First-principles data

Calculations on Ag2Hg2P2Se5S3 (P1, #1) with PET-OMAD-S+D3(BJ) (machine-learned potential) yield an E_form of -0.2 eV/atom. Calculations on ordered PtS1.5Te0.5 (P3m1, #156) with SCAN (remark: doubtful: it includes the strain energy of another functional's geometry) yield an E_form of -0.5 eV/atom. Calculations on Bi2O2Se (I4/mmm) with SCAN (remark: doubtful: it includes the strain energy of another functional's geometry) yield an E_form of -0.9 eV/atom. As measured, it has a formation enthalpy of -438 kJ/mol (give or take 0.035, at 298 K, from decomposition pressures). Calculations on chalcopyrite MgSnP2 with GGA-PBEsol yield an E_form of -0.3 eV/atom. Calculations on Ga5As3Se3 (Pmm2, #25) with r²SCAN yield an E_form of -0.6 eV/atom. With GGA-PBEsol, we obtain for half-Heusler ScPtSb an E_form of -1.2 eV/atom. Calculations on GeCdSn2SbAs3 (Cm, #8) with GGA-PBEsol yield an E_form of 0.1 eV/atom. Calculations on Mn4GaAl (Cmmm) with r²SCAN+rVV10 (remark: doubtful: the reference from which the result counts may be unsound) yield an E_form of 0.0 eV/atom. Calculations on MgIn2GeN4 (I-42m, #121) with AM05 yield an E_form of -0.3 eV/atom. Calculations on MgLaNO (Pmc21) with SCAN (remark: doubtful: it includes the strain energy of another functional's geometry) yield an E_form of -2.2 eV/atom. With PET-OMat-S (machine-learned potential), we obtain for YCu4Zn2 (I4/mmm, #139) an E_form of -0.2 eV/atom. Calculations on SnAs2Te4 (R-3m, #166) with LDA yield an E_form of -0.1 eV/atom. Calculations on Ga2Te2BrI (Cm) with optPBE-vdW yield an E_form of -0.6 eV/atom. With r²SCAN+rVV10, we obtain for LaTi2Ni (P4/mmm, #123) an E_form of 0.1 eV/atom. With PET-MAD-S 1.6 (machine-learned potential), we obtain for Fr2Rb3KH6 (Cm) an E_form of -0.2 eV/atom. With MACE-MPA-0 (machine-learned potential), we obtain for Li2B2ZrO6 (R-3m, #166) an E_form of -2.7 eV/atom.